First-principles data

PBE predicts that TiNbRu2 (space group Pmma) has a length of lattice vector a of 4.423 angstrom, a b-axis length of 3.079 angstrom, a lattice parameter c of 8.973 angstrom, a volumetric mass density of 9.319 g/cm^3, a mean NN distance of 2.646 angstrom and a shortest Ru–X distance (X in the first shell) of 2.618 angstrom.
PBEsol gives LuGaPAs (space group Pmm2) (+1.6% biaxial strain in the (010) plane) a length of lattice vector a of 4.114 angstrom, a b-axis length of 4.072 angstrom, a lattice parameter c of 6.199 angstrom, a volumetric mass density of 5.605 g/cm^3, a mean NN distance of 2.503 angstrom and a shortest Lu–X distance (X in the first shell) of 2.641 angstrom.
PBE predicts that MnWSb2 (space group P-3m1) (at 3 GPa) has a length of lattice vector a of 3.920 angstrom, a lattice parameter c of 5.951 angstrom, a volumetric mass density of 10.11 g/cm^3, a mean NN distance of 2.687 angstrom, a shortest Sb–X distance (X in the first shell) of 2.664 angstrom and a d_max from Sb to its first coordination shell of 2.755 angstrom.
rVV10 predicts that GeIn2S2Te2 (space group R3m) (at 1.5 GPa) has a length of lattice vector a of 3.751 angstrom, a lattice parameter c of 44.64 angstrom, a volumetric mass density of 5.693 g/cm^3, a mean NN distance of 2.749 angstrom and an average distance from the In site to its first coordination shell of 2.909 angstrom.
LDA gives CdSiAs2 (space group P3m1) (at 3 GPa) a length of lattice vector a of 3.942 angstrom, a lattice parameter c of 6.731 angstrom, a volumetric mass density of 5.321 g/cm^3, a mean NN distance of 2.363 angstrom, a shortest Cd–X distance (X in the first shell) of 2.493 angstrom and a d_max from Cd to its first coordination shell of 2.562 angstrom. When CdSiAs2 (chalcopyrite, I-42d) at ambient pressure is measured, the density is 5.117 g/cm³ (X-ray).
r2SCAN gives Ge5SiN8 (space group I-4) a length of lattice vector a of 6.764 angstrom, a lattice parameter c of 6.709 angstrom, a volumetric mass density of 5.445 g/cm^3, a mean NN distance of 1.804 angstrom, a shortest N–X distance (X in the first shell) of 1.753 angstrom and a d_max from N to its first coordination shell of 1.860 angstrom.
PBE gives rocksalt MgO a length of lattice vector a of 4.254 angstrom, a volumetric mass density of 3.479 g/cm^3, a mean NN distance of 2.127 angstrom and a minimum nearest-neighbour distance for Mg of 2.127 angstrom. Experimentally, MgO (Fm-3m) has a = 4.203 Å (rock salt, 298 K) and a density of 3.6 g/cm³ (periclase, specific gravity).
rev-vdW-DF2 gives Sn2Cd2SeTe3 (space group Pmm2) a length of lattice vector a of 4.319 angstrom, a b-axis length of 12.34 angstrom, a lattice parameter c of 4.339 angstrom, a volumetric mass density of 6.635 g/cm^3, a mean NN distance of 2.996 angstrom and a shortest Sn–X distance (X in the first shell) of 2.912 angstrom.
PBE predicts that NbWMo2 (space group Pm) has a length of lattice vector a of 5.322 angstrom, a b-axis length of 4.526 angstrom, a lattice parameter c of 5.527 angstrom, a volumetric mass density of 11.87 g/cm^3, a mean NN distance of 2.745 angstrom and an angle between the a and c axes of the conventional cell of 100.0 deg.
PBE gives Li3AgCl3Br (space group I4mm) a length of lattice vector a of 5.171 angstrom, a lattice parameter c of 12.23 angstrom, a volumetric mass density of 3.199 g/cm^3, a mean NN distance of 2.517 angstrom and a shortest Cl–X distance (X in the first shell) of 2.399 angstrom.
PBE+D3(BJ) predicts that WVS3Se (space group P3m1) has a length of lattice vector a of 3.177 angstrom, a lattice parameter c of 12.10 angstrom, a volumetric mass density of 6.434 g/cm^3, a mean NN distance of 2.393 angstrom, a shortest S–X distance (X in the first shell) of 2.323 angstrom and a d_max from S to its first coordination shell of 2.413 angstrom.
PBE predicts that Ni4GeSi3 (space group Pm) (-1.5% biaxial strain in the (001) plane) has a length of lattice vector a of 5.178 angstrom, a b-axis length of 3.314 angstrom, a lattice parameter c of 5.781 angstrom, a volumetric mass density of 6.555 g/cm^3, a mean NN distance of 2.293 angstrom and a shortest Ni–X distance (X in the first shell) of 2.272 angstrom.
PBEsol predicts that In2BAs3 (space group P3m1) (+1% uniaxial strain along [0001]) has a length of lattice vector a of 3.983 angstrom, a lattice parameter c of 10.14 angstrom, a volumetric mass density of 5.546 g/cm^3, a mean NN distance of 2.360 angstrom, a shortest In–X distance (X in the first shell) of 2.556 angstrom and a d_max from In to its first coordination shell of 2.636 angstrom.
PBE predicts that In2GaAlSe6 (space group R3) (-1.5% uniaxial strain along [11-20]) has a length of lattice vector a of 6.764 angstrom, a lattice parameter c of 18.41 angstrom, a volumetric mass density of 5.530 g/cm^3, a mean NN distance of 2.597 angstrom, a shortest In–X distance (X in the first shell) of 2.686 angstrom and a d_max from In to its first coordination shell of 2.954 angstrom.
PBE+U predicts that LiTm4MnO8 (space group Cmmm) has a length of lattice vector a of 5.163 angstrom, a b-axis length of 11.96 angstrom and a lattice parameter c of 5.155 angstrom.
PBEsol predicts that CoNiCu2 (space group Imm2) (+1.5% uniaxial strain along [001]) has a length of lattice vector a of 2.449 angstrom, a b-axis length of 8.257 angstrom, a lattice parameter c of 4.350 angstrom, a volumetric mass density of 9.240 g/cm^3, a mean NN distance of 2.449 angstrom and a shortest Ni–X distance (X in the first shell) of 2.449 angstrom.
r2SCAN predicts that HfTiNbN3 (space group P-3m1) has a length of lattice vector a of 3.112 angstrom, a lattice parameter c of 15.19 angstrom, a volumetric mass density of 9.416 g/cm^3, a mean NN distance of 2.179 angstrom, a shortest N–X distance (X in the first shell) of 2.114 angstrom and a d_max from N to its first coordination shell of 2.233 angstrom.
PBEsol predicts that Co2Al5 (space group P63/mmc) (+2.4% biaxial strain in the (0001) plane) has a length of lattice vector a of 7.792 angstrom, a lattice parameter c of 7.437 angstrom, a volumetric mass density of 4.293 g/cm^3, a mean NN distance of 2.404 angstrom, a shortest Al–X distance (X in the first shell) of 2.355 angstrom and a d_max from Al to its first coordination shell of 3.164 angstrom. In experiments on unstrained Co2Al5 (hP28, P63/mmc), a = 7.68 Å. In experiments on unstrained Co2Al5 (P63/mmc), the density is 4.329 g/cm³ (X-ray).
PBEsol predicts that TlInAs2 (space group P4/mmm) has a length of lattice vector a of 3.768 angstrom, a lattice parameter c of 6.767 angstrom, a volumetric mass density of 8.107 g/cm^3 and a mean NN distance of 2.861 angstrom.
PBEsol predicts that a free-standing 2D crystal of WMoTe4 has a length of lattice vector a of 3.412 angstrom, a b-axis length of 6.258 angstrom, a mean NN distance of 2.720 angstrom and a thickness between the outermost atoms of 4.132 angstrom.
PBE predicts that Ag3Cu3N2 (space group P-4m2) (+1.5% uniaxial strain along [110]) has a length of lattice vector a of 4.101 angstrom, a lattice parameter c of 8.148 angstrom, a volumetric mass density of 6.574 g/cm^3, a mean NN distance of 2.009 angstrom, a shortest Cu–X distance (X in the first shell) of 1.897 angstrom and a d_max from Cu to its first coordination shell of 2.050 angstrom.
PBE+D3(BJ) predicts that GaBNAs (space group P-6m2) (at 1 GPa) has a length of lattice vector a of 3.287 angstrom, a volumetric mass density of 4.380 g/cm^3, a mean NN distance of 1.897 angstrom and a mean distance d_avg of the 3 nearest atoms from the As site of 1.897 angstrom.
PBE predicts that Ta2NbN3 (space group P-62m) has a length of lattice vector a of 5.231 angstrom, a lattice parameter c of 2.916 angstrom, a volumetric mass density of 11.94 g/cm^3 and a mean NN distance of 2.099 angstrom.
PBEsol gives BaSrTi2O6 (space group Pmm2) (+2.25% uniaxial strain along [100]) a length of lattice vector a of 4.021 angstrom, a b-axis length of 7.825 angstrom, a lattice parameter c of 3.945 angstrom, a volumetric mass density of 5.574 g/cm^3, a mean NN distance of 2.090 angstrom and a shortest Ba–X distance (X in the first shell) of 2.786 angstrom.
PBE+D3(BJ) gives AlB2N3 (space group P-6m2) (at 6 GPa) a length of lattice vector a of 2.665 angstrom, a lattice parameter c of 17.89 angstrom, a volumetric mass density of 2.736 g/cm^3, a mean NN distance of 1.586 angstrom, a shortest N–X distance (X in the first shell) of 1.538 angstrom and a d_max from N to its first coordination shell of 1.680 angstrom.
PBE+D3(BJ) predicts that AuSbSSe (space group R3m) has a length of lattice vector a of 3.782 angstrom, a lattice parameter c of 21.13 angstrom, a volumetric mass density of 8.179 g/cm^3 and a mean NN distance of 2.681 angstrom.
PBEsol gives TiGeSi (space group Fdd2) (+1.6% biaxial strain in the (001) plane) a length of lattice vector a of 4.961 angstrom, a b-axis length of 8.768 angstrom, a lattice parameter c of 8.326 angstrom, a volumetric mass density of 5.450 g/cm^3, a mean NN distance of 2.609 angstrom and a shortest Ge–X distance (X in the first shell) of 2.610 angstrom.
LDA gives Na3OCl (space group Pm-3m) a length of lattice vector a of 4.386 angstrom, a volumetric mass density of 2.370 g/cm^3, a mean NN distance of 2.375 angstrom, a shortest Cl–X distance (X in the first shell) of 3.101 angstrom and a d_max from Cl to its first coordination shell of 3.101 angstrom. As measured, it has a = 4.492 Å (295 K, powder X-ray diffraction).
PBEsol predicts that GeSi2 (space group P-3m1) has a length of lattice vector a of 3.895 angstrom, a lattice parameter c of 9.522 angstrom, a volumetric mass density of 3.419 g/cm^3, a mean NN distance of 2.363 angstrom, a shortest Si–X distance (X in the first shell) of 2.350 angstrom and a d_max from Si to its first coordination shell of 2.388 angstrom.
PBEsol gives InGaPSb (space group Pm) (-1.5% uniaxial strain along [100]) a length of lattice vector a of 5.901 angstrom, a b-axis length of 4.241 angstrom, a lattice parameter c of 8.525 angstrom, a volumetric mass density of 5.250 g/cm^3, a mean NN distance of 2.502 angstrom and a shortest Sb–X distance (X in the first shell) of 2.596 angstrom.
PBE gives VHfCN (space group P4/mmm) (-1% biaxial strain in the (001) plane) a length of lattice vector a of 3.125 angstrom, a lattice parameter c of 4.331 angstrom, a volumetric mass density of 10.03 g/cm^3, a mean NN distance of 2.166 angstrom, a shortest C–X distance (X in the first shell) of 2.166 angstrom and a d_max from C to its first coordination shell of 2.210 angstrom.
PBEsol gives a free-standing 2D crystal of GeSe a length of lattice vector a of 3.940 angstrom, a b-axis length of 4.053 angstrom, a mean NN distance of 2.506 angstrom and a thickness between the outermost atoms of 2.655 angstrom.